{"formula": "NaThMg2P2N", "sg": "P4/nmm", "xc": "HSE06 hybrid DFT", "calculated VBM–CBM gap [eV]": 2.10}
{"formula": "La3BiO6", "sg": "R-3", "xc": "HSEsol", "calculated VBM–CBM gap [eV]": 3.75}
{"formula": "LiGaO2 (lithium metagallate)", "sg": "I41/amd", "measured": "LiGaO2 (Pna21): band gap 5.6 eV (powder, optical band gap)", "xc": "DD-RSH-CAM with spin-orbit coupling", "calculated VBM–CBM gap [eV]": 6.80}
{"formula": "PbF3", "sg": "Pmn21", "xc": "HSE06+D3", "calculated VBM–CBM gap [eV]": 3.15}
{"formula": "Ag2Au3Sc5O10", "sg": "C2/m", "xc": "HSE06 hybrid DFT", "calculated VBM–CBM gap [eV]": 3.24}
{"formula": "GeH6C2P2O6", "sg": "P63", "xc": "HSE06 hybrid DFT", "calculated VBM–CBM gap [eV]": 6.72}
{"formula": "CsRbBa2Hf2Ta2O12", "sg": "Cmcm", "xc": "HSE06 hybrid DFT", "calculated VBM–CBM gap [eV]": 2.66}
{"formula": "Nb8O13(OH)", "sg": "P2/m", "xc": "r2SCAN meta-GGA", "calculated VBM–CBM gap [eV]": 0.00}